Calculated properties

Q: What does r2SCAN meta-GGA give for the (21-30) surface of wurtzite BeSe in P63mc?
A: The surface energy is 0.5 J/m2.

Q: What does r2SCAN+rVV10 give for LiGeO2F in Pnma?
A: The net magnetic moment μ is 0.0 Bohr magnetons per atom.

Q: What does r2SCAN+U+rVV10 give for VO[BO2F(OH)] in P212121?
A: The shear modulus of elasticity is 48 GPa and the Young's modulus (Y) is 115 GPa.

Q: What does r2SCAN meta-GGA give for Sr8Ca8Y7BeRu8O48 in P1?
A: The shear modulus of elasticity is 69 GPa and the Young's modulus (Y) is 177 GPa.

Task: estimate the r2SCAN+U result for a Cu3Mn2Ta2O12(100) slab in Pn-3 (remark: may be polar).
Answer: surface energy 1.4 J/m2

Q: What does r2SCAN meta-GGA give for the (310) surface of ZnBe3Se4 in P-43m?
A: The surface energy is 0.8 J/m2.

Q: What does HSE06, as a correction to r2SCAN+rVV10 give for the (112) surface of YBiO4 in I41/a (remark: about 0.3 eV less on a face of like energy)?
A: The HSE06-calculated ionization energy (IE) is 7.61 eV and the electron affinity χ of the lowest-energy surface calculated with HSE06 is 4.85 eV.

Q: What does r2SCAN meta-GGA give for the (010) surface of Sr2CdWO6 in P21/c?
A: The valence band maximum below the vacuum level is 6.2 eV.

Q: What does r2SCAN+rVV10 give for Cs3TaS4 in Pnma?
A: The shear modulus of elasticity is 7 GPa and the Young's modulus (Y) is 18 GPa.

Task: estimate the r2SCAN meta-GGA result for AcPt2As2 in Pnma.
Answer: net magnetic moment μ 0.0 Bohr magnetons per atom

Task: estimate the r2SCAN meta-GGA result for SrLaCu4 in P6/mmm.
Answer: D_calc 6.20 g/cm³, energy of cohesion 3.66 eV/atom and total density of states (TDOS) at E_F 0.674 per eV per atom

Q: What does r2SCAN+U give for WAs2O7 in P1?
A: The bulk elastic modulus is 28 GPa.

Task: estimate the r2SCAN+rVV10 result for a neutral Hg vacancy in Hg4TeSe2S in I-42m.
Answer: net moment change per monovacancy (ΔM_vac) 0.00 Bohr magnetons

Task: estimate the r2SCAN+rVV10 result for the (0001) surface of Cs3Y6Sb2AsTe6 in P-31m (remark: may be polar).
Answer: surface energy 0.9 J/m2

Task: estimate the r2SCAN meta-GGA result for a Mn3N4(211) slab in Pnma.
Answer: surface energy 1.7 J/m2

Task: estimate the HSE06+D3 result for Cd5(SH)S4Cl in Pmn21.
Answer: net magnetic moment μ 0.0 Bohr magnetons per atom

Q: What does HSE06 hybrid DFT give for TlBi8In2RhTa4O28 in P1?
A: The formation energy from the elements is -1.7 eV/atom.

Task: estimate the r2SCAN meta-GGA result for Hf2Ti2Nb2CdB10O2 in P-6m2.
Answer: average surface energy γ_avg of the Wulff particle 0.67 J/m2, area fraction of the dominant facet family in the Wulff shape 83 %, flatness of the Wulff polyhedron 10.12 and elongation of the equilibrium crystal shape 1

Q: What does HSE06 hybrid DFT give for Ta3Mo18Tc4S47 in P3?
A: The calculated band gap E_g is 0.9 eV.

Task: estimate the r2SCAN+rVV10 result for CaInPTe in P63mc.
Answer: D_calc 4.59 g/cm³, energy above the convex hull of competing phases 226 meV atom⁻¹ and energy of cohesion 3.64 eV/atom

Q: What does r2SCAN meta-GGA give for AgMgGe22O46 in P-1?
A: The V/N is 10 A^3/atom.

Task: estimate the r2SCAN meta-GGA result for Be11PtSe12 in Fdd2.
Answer: D_calc 3.57 g/cm³, energy above the convex hull of competing phases 443 meV atom⁻¹ and energy of cohesion 3.69 eV/atom

Q: What does DFT (PBEsol) give for Ir4B3H in I4/mcm?
A: The calculated band gap E_g is 0.0 eV.

Task: estimate the r2SCAN meta-GGA result for OsAl2 in P6222.
Answer: formation energy from the elements -0.6 eV/atom

Task: estimate the r2SCAN+rVV10 result for Na2ZnZrSe4 in Cm.
Answer: net magnetic moment μ 0.0 Bohr magnetons per atom

Q: What does r2SCAN meta-GGA give for Y3NiSn2 in Pnma?
A: The bulk elastic modulus is 71 GPa.

Task: estimate the r2SCAN+rVV10 result for Sr2GaPbN in P21/m.
Answer: formation energy from the elements -0.8 eV/atom

Q: What does r2SCAN meta-GGA give for KNb2N3 in R-3m?
A: The V/N is 12 A^3/atom.

Task: estimate the r2SCAN meta-GGA result for CaBi2O6 in P42/mnm.
Answer: net magnetic moment μ 0.0 Bohr magnetons per atom

Task: estimate the r2SCAN meta-GGA result for Mg2Pt3O8 in R-3m.
Answer: calculated E_g^dir 0.78 eV

Task: estimate the an optimally tuned hybrid with spin-orbit coupling result for Cu2GaAlO4 in P-3m1.
Answer: calculated band gap E_g 3.4 eV
Experimentally, CuAl0.5Ga0.5O2 (alloy, R-3m) has a band gap of 2.84 eV (optical absorption).

Q: What does r2SCAN meta-GGA give for the (012) surface of orthorhombic NdCoO3 in Pnma (no spin)?
A: The surface energy is 1.9 J/m2.